DFT results

Ca4SeTe3 (No. 160) was studied in DFT (PBEsol), where its elastic constant C33 equals 39.23 GPa, its elastic constant C44 equals 1.75 GPa, its Poisson's ratio (Hill average) equals 0.450, its longitudinal speed of sound in a polycrystal equals 3.171 km/s, its transverse speed of sound in a polycrystal equals 0.956 km/s and its elastic Debye temperature equals 94.33 K. Ta2NbWC3 (R3m) was studied in optB88-vdW (remark: doubtful: it includes the strain energy of another functional's geometry), where its formation energy equals -0.48 eV/atom. Within DD-PBE0, Al3As2Sb (I-4m2) (+2.25% biaxial strain in the (110) plane, other dimensions held) is found to have a computed smallest direct gap of 1.388 eV. Within DFT (r2SCAN), Ag2CO3 (P21/m) (+2.25% shear strain between [001] and [010]) is found to have a mean distance to the nearest neighbour of 1.597 Å, a shortest distance from C to its first shell of neighbours of 1.282 Å and a longest distance from C to its first shell of neighbours of 1.296 Å. ScAlIn (F-43m) was studied in SevenNet-l3i5 (machine-learned potential), where its volume equals 24.0 Å³/atom. Cu2CdSiSTe2Se (Cm) was studied in PET-OMat-S (machine-learned potential), where its shear modulus (Hill average) equals 21.57 GPa, its Young's modulus (Hill average) equals 57.09 GPa, its highest zone-centre vibration of the computed cell equals 414.6 cm⁻¹, its energy of mixing from Cu2CdSiSTe3 and Cu2CdSiSSe3 in the Cm structure equals 15.82 meV/atom, its Poisson's ratio (Hill average) equals 0.323 and its longitudinal speed of sound in a polycrystal equals 3.945 km/s. sodium aluminum bismuth hydride (NaAlBiH) (No. 186) was studied in PET-OMat-S (machine-learned potential), where its shear modulus (Hill average) equals 10.17 GPa, its Young's modulus (Hill average) equals 26.19 GPa, its elastic constant C11 equals 47.56 GPa, its elastic constant C12 equals 20.57 GPa, its elastic constant C13 equals 12.23 GPa and its elastic constant C33 equals 20.36 GPa. Within DFT (r2SCAN), GeSi3C6 (Cm) (at 10 GPa) is found to have a volume of 9.4 Å³/atom. Within DFT (PBEsol), intermetallic Nb3Ru (No. 12) is found to have a density of states within about 0.4 eV of the Fermi level of 0.640 states/eV per atom. Within hybrid DFT (HSE06), B2NP (No. 115) (uniaxially strained by -1% along [001]) is found to have a computed smallest direct gap of 1.425 eV. InGaAlAs3 (P3m1) (-3% uniaxial strain along [0001]) was studied in GFN1-xTB (tight binding), where its energy relative to the unstrained cell equals 5.004 meV/atom and its uniaxial stress, positive in tension equals -2.290 GPa. Within PET-OMAD-S (machine-learned potential), WC-type ZrSe is found to have a bulk modulus of 120 GPa. CsPO3 (No. 71) was studied in DFT (r2SCAN), where its computed band gap equals 5.58 eV. MgZnSSe (No. 25) was studied in PBEsol+D3(BJ), where its computed smallest direct gap equals 2.237 eV. zinc oxide (ZnO) (No. 108) (biaxially strained by -4.5% in the (110) plane, cell otherwise fixed) was studied in DFT (PBEsol), where its energy relative to the unstrained cell equals 59.20 meV/atom and its mean in-plane stress, positive in tension equals -16.18 GPa. Within N12, Lu2TaNbO8 (I-4) is found to have a mean electronic relative permittivity of 4.603, a long-wavelength refractive index (mean over directions) of 2.145 and a birefringence (extraordinary less ordinary index) of -0.068. vanadium rhodium silicide (V6RhSi) (No. 200) was studied in DFT (r2SCAN), where its Poisson's ratio (Hill average) equals 0.294, its longitudinal speed of sound in a polycrystal equals 7.217 km/s, its transverse speed of sound in a polycrystal equals 3.898 km/s and its elastic Debye temperature equals 549.0 K. intermetallic NbAu4 (No. 87) was studied in DFT (r2SCAN), where its density of states within about 0.4 eV of the Fermi level equals 0.717 states/eV per atom. intermetallic AuSn (No. 11) was studied in optPBE-vdW, where its volume equals 23.4 Å³/atom. In experiments on AuSn (P63/mmc), the volume is 22.35 Å³/atom (diffraction). hafnium ruthenium iodide (HfRuI6) (No. 162) ((0001)-plane biaxial strain: +0.75%) was studied in HISS, where its computed smallest direct gap equals 3.300 eV. Tl2PdClBr3 (No. 38) was studied in DFT (LDA), where its formation energy equals -0.83 eV/atom. zirconium aluminum nitride (Zr4AlN3) (No. 221) was studied in DFT (PBEsol), where its density of states within about 0.2 eV of the Fermi level equals 0.352 states/eV per atom, its shear modulus (Hill average) equals 105.4 GPa, its Young's modulus (Hill average) equals 266.1 GPa, its elastic constant C11 equals 393.1 GPa, its elastic constant C12 equals 83.31 GPa and its elastic constant C44 equals 81.10 GPa. intermetallic LuIr (No. 194) was studied in optB88-vdW, where its bulk modulus equals 124 GPa. Within DFT (PBEsol), intermetallic VMn3 (No. 221) (remark: without LO-TO splitting) is found to have a highest zone-center phonon frequency of 375 cm-1. wolframite-type ZnWO4 (uniaxially strained by +2% along [010]) was studied in DFT (PBEsol), where its computed band gap equals 2.78 eV. Within vdW-DF-C09, CdZn4S3Te2 (No. 160) is found to have a computed band gap of 0.46 eV. Within hybrid DFT (HSE06), GaAl2BN4 (No. 82) is found to have a computed smallest direct gap of 4.365 eV. Within CAM-B3LYP, cadmium mercury zinc sulfide (CdHgZn2S4) (No. 111) is found to have a computed band gap of 4.59 eV. Ca2H2BrI (No. 99) was studied in DFT (r2SCAN) (remark: doubtful), where its hole mass (harmonic mean over directions) equals 0.835 m_e. Within evGW@r2SCAN, B3PAsSb (No. 156) is found to have a computed band gap of 1.18 eV. Na2MgZnAs2 (P-4m2) was studied in HSE12s, where its lowest optical phonon at the zone centre (negative if imaginary) equals 80.01 cm⁻¹. Within DFT (r2SCAN), Be2Zn2STe3 (No. 25) is found to have a density of 5.039 g/cm³, a mean distance to the nearest neighbour of 2.432 Å, a lattice constant a of 4.021 Å, a lattice constant b of 4.044 Å, a lattice constant c of 11.42 Å and a mean distance from the Zn site to its 4 nearest neighbours of 2.546 Å.